DFT results

## CrBaSe$_3$ in Pm$\bar{3}$m, #221
PET-OMat-S (machine-learned potential) results
remark: not the ground state
bulk modulus K: 49 GPa

## 2H-cuprous chromite, biaxially strained by +1.5% in the (0001) plane
DFT-PBEsol results
a-axis length: 3.009 angstrom
c-axis length: 11.21 angstrom
volumetric mass density: 5.575 g/cm³
nearest-neighbor distance averaged over all atoms: 1.871 angstrom
shortest Cr–neighbor distance in the first coordination shell: 1.990 angstrom
distance from chromium to the furthest atom in its first coordination sphere: 1.990 angstrom
lab value: unstrained CuCrO2 (P63/mmc): a = 2.974, c = 11.4 Å (diffraction)

## C4H4I2CdN2 in C2/c
r2SCAN+D3(BJ) results
low-frequency dielectric constant: 5.7

## HfZnCdSe$_4$ in I$\bar{4}$, #82
PET-OMat-S (machine-learned potential) results
elastic stiffness constant C$_{44}$: 16.37 GPa
Poisson's ratio (Hill): 0.275
longitudinal wave velocity of the polycrystalline aggregate: 2.673 km s⁻¹
polycrystalline transverse sound velocity: 1.490 km s⁻¹
Debye temperature (elastic): 160.6 K

## BiSbO2Se in Cmmm, -2.25% biaxial strain in the (001) plane, other dimensions held
B3PW91 results
calculated direct band gap: 2.034 eV

## Cd2Zn2SeTe3 in Amm2
GW (G0W0 from HSE06) results
calculated energy gap: 1.42 eV

## Sc$_2$PAlO$_6$ in R3, #146
AM05 results
remark: doubtful
directional harmonic mean hole mass ⟨1/m$_h$*⟩⁻¹: 1.956 m0

## Al$_6$Co$_5$ in Immm, #71, -0.8% [100] uniaxial strain
PET-OMat-S (machine-learned potential) results
cell volume per atom: 12.4 A^3/atom

## Ir$_4$Zr$_4$Si$_3$Ge in Pm, #6
DFT-PBEsol results
average DOS within approximately ±0.4 eV of the Fermi level: 0.536 states/eV per atom

## I$_2$Br in C2, #5, -0.5% [100] uniaxial strain
GLLB-SC results
electron effective mass m*: 0.85 m0

## V$_2$MgO$_5$ in Cmcm, #63
hybrid DFT (HSE06) results
calculated energy gap: 3.49 eV

## RbHg2GaTe4 in I222
DFT-PBEsol results
directional harmonic mean hole mass ⟨1/m$_h$*⟩⁻¹: 0.801 m0
G$_H$: 8.15 GPa
Young's modulus (Voigt–Reuss–Hill average): 20.98 GPa
Poisson's ratio (Hill): 0.287
longitudinal wave velocity of the polycrystalline aggregate: 2.093 km s⁻¹

## FeCo2Ni in P2/m
DFT-PBEsol results
cell volume per atom: 10.6 A^3/atom

## W$_4$CrNbCN$_5$ in Pm, #6
DFT-PBEsol results
average DOS within approximately ±0.4 eV of the Fermi level: 0.397 states/eV per atom
spin polarisation of the electronic states near the Fermi level: 22.22 %
largest local magnetic moment (spin contribution): 1.793 Bohr magnetons

## BaSrRhH5 in Imm2, -2.4% uniaxial strain along [100]
EV93 results
remark: doubtful
directional harmonic mean hole mass ⟨1/m$_h$*⟩⁻¹: 3.869 m0

## BiS (bismuth monosulfide) in P$\bar{3}$m1, #164
DFT (LDA) results
cell volume per atom: 25.8 A^3/atom